Computed values

[RPBE] Al2Y5N7 (R-3m) (remark: doubtful: the gap is so narrow that the bands may be inverted): hole effective mass m_h* harmonically averaged over directions = 0.441 m_e
[PBE+D3(BJ)] Sn2TiS2Se4 (P3m1), uniaxial strain ∥ [11-20]: -1%: V/N = 22.9 Å3/atom
[LDA+SOC] CdNiPd2 (Pmm2), spin-polarized, FM (remark: doubtful): density of states within about 0.4 eV of the Fermi energy = 0.935 states/eV per atom
[DFT-PBE] SnTiSr2O6 (Fm-3m), in the Ba2TiSnO6 lattice (remark: without LO-TO splitting): highest-frequency Γ mode without LO–TO splitting = 723 1/cm
[DFT-PBE] GaScO3 (R32), in the InGaO3 lattice: computed energy band gap = 3.43 eV
[DFT-PBEsol] ordered Na0.5Li0.5S (P63/mmc): hole effective mass m_h* harmonically averaged over directions = 0.716 m_e, elastic tensor component C11 = 57.67 GPa, elastic tensor component C12 = 26.48 GPa, elastic tensor component C13 = 15.45 GPa, elastic tensor component C33 = 61.14 GPa
[PET-OMat-S (machine-learned potential)] Ti5CN4 (R-3m), under biaxial strain of -3% in the (11-20) plane: V/N = 9.3 Å3/atom
[DFT-r2SCAN] LiSbSe2 (I41/amd), under biaxial strain of -1.5% in the (100) plane: length of lattice vector c = 11.29 Å, mass density = 5.324 g/cm^3, mean distance to the closest neighbouring atom = 2.786 Å, minimum distance from Se to its nearest neighbors = 2.786 Å, distance from selenium to the furthest atom in its first coordination sphere = 2.841 Å, lattice strain Δd/d_0 of the (100) planes = 0.444 %
[DFT-r2SCAN] PbSi5N8 (Pm): computed minimum direct band gap = 2.068 eV
[DFT-PBE] ordered AlSe0.5S0.5, freestanding sheet (remark: doubtful): ionisation energy = 6.28 eV
[DFT-PBEsol] PbInCo3S2 (R-3m), under biaxial strain of -4.5% in the (0001) plane: V/N = 14.6 Å3/atom
[DFT-PBEsol] FeCo2 (C2/m): density of states within about 0.2 eV of the Fermi energy = 0.931 states/eV per atom, spin polarization near E_F = -49.68 %, largest single-site spin moment (m_max) = 2.452 μ_B
[PET-OMAD-S (machine-learned potential)] Cs3LuCl3Br3 (R3m), at 1 GPa: V/N = 38.4 Å3/atom
[DFT-r2SCAN] CSi2O6 (C222): computed energy band gap = 6.66 eV
[PBE+D3(BJ)] L-SbOF (Pnma): lattice parameter a = 8.725 Å, lattice parameter b = 4.121 Å, mass density = 5.279 g/cm^3, mean distance to the closest neighbouring atom = 2.016 Å, minimum pair distance r_min around Sb sites = 2.008 Å [measured: a = 8.873, b = 4.099, c = 5.483 Å (diffraction, on the paper's own axes)]
[SevenNet-l3i5 (machine-learned potential)] Al4NiRh2Co (I4mm): lowest zone-centre optic mode frequency (negative when imaginary) = 111.7 1/cm
[DFT-r2SCAN] AlGa2InO6 (R3): computed energy band gap = 3.00 eV
[rSCAN] ordered AlP0.6As0.4 (I-4m2), under biaxial strain of -1.5% in the (110) plane: total energy per atom referenced to zero strain = 4.120 meV atom⁻¹, mean in-plane stress σ_∥ (positive = tensile) = -2.076 GPa
[RPBE] NiRuPd2Ge2 (P-6m2): density of states within about 0.2 eV of the Fermi energy = 0.553 states/eV per atom
[GW (G0W0@PBEsol)] Cu2InGaO4 (P-3m1): computed energy band gap = 1.58 eV
[WC] AuCrO2 (R-3m), on the lattice of AgCrO2: largest single-site spin moment (m_max) = 2.685 μ_B
[DFT-PBE] PtSn2S5Se (Cm), under biaxial strain of +3% in the (100) plane (remark: doubtful: the k-points may have missed a band edge, or a crossing of bands): average electron effective mass = 1.17 m_e
[MEAM (force field)] Pt2Mo-type VNi2 (Immm), +3% uniaxial strain along [100]: V/N = 12.3 Å3/atom [measured: unstrained VNi2 (Immm): volume = 11.57 Å³/atom (diffraction)]
[HSE06@PBE] NbBiLi2O6 (R-3), under biaxial strain of -0.5% in the (0001) plane: computed minimum direct band gap = 2.990 eV